Computed values

We ran HSE06@PBE on InNbC₂ [P6₃mc] (-4.5% biaxial strain in the (0001) plane, other dimensions held) and found that its calculated band gap Eg is 1.11 eV.
We ran vdW-DF on ordered CuIn₀.₅Al₁.₅ [Fmm2] and found that its density of states within about 0.2 eV of the Fermi energy is 0.380 states/eV per atom.
We ran rVV10 on BN [P6₃/mmc] (-0.5% biaxial strain in the (0001) plane) (remark: doubtful) and found that its directional harmonic mean hole mass ⟨1/mh*⟩⁻¹ is 1.159 mₑ.
We ran HSE06@PBE on InGaAlAs₃ [Cm] (Cm order with 57% unlike pairs) and found that its calculated band gap Eg is 1.49 eV.
When BaCuAs [P6₃/mmc] (at 1 GPa) is calculated with BLYP, the density of states within about 0.2 eV of the Fermi energy is 0.101 states/eV per atom.
We ran LDA on MgHgCl₂Br₂ [Cm] and found that its calculated band gap Eg is 1.95 eV.
As measured, unstrained PbF2 (CaF2 type, Fm-3m) has a band gap of 5.0 eV (approximate). When PbF2 [Fm-3m] (-1.5% biaxial strain in the (111) plane) is calculated with HSE06@PBE, the calculated band gap Eg is 5.65 eV.
When In2GaAsSb2 [Imm2] is calculated with PET-OMat-S (machine-learned potential), the K0 is 42 GPa.
We ran PBEsol on ordered Ga₀.₇₅Al₀.₂₅P [P3m1] (+2% uniaxial strain along [0001], other dimensions held) and found that its directional harmonic mean hole mass ⟨1/mh*⟩⁻¹ is 0.272 mₑ, its strain energy is 4.327 meV atom⁻¹ and its applied uniaxial stress (σ > 0 for tension) is 3.546 GPa.
We ran SCAN on ordered Al₀.₅In₀.₅N [R3̄m] (+2.25% uniaxial strain along [0001]) and found that its strain energy is 6.925 meV atom⁻¹ and its applied uniaxial stress (σ > 0 for tension) is 10.46 GPa.
Measurements on Nb2O5 (C2/c) find a volume of 11.91 Å³/atom (diffraction). We ran PET-OMat-S (machine-learned potential) on Nb2O5 [I4/mmm] and found that its average volume per atom is 19.7 Å3/atom.
We ran HSEsol on AgInPBr [I2₁2₁2₁] (at 2 GPa) and found that its calculated direct gap Eg,dir is 1.334 eV.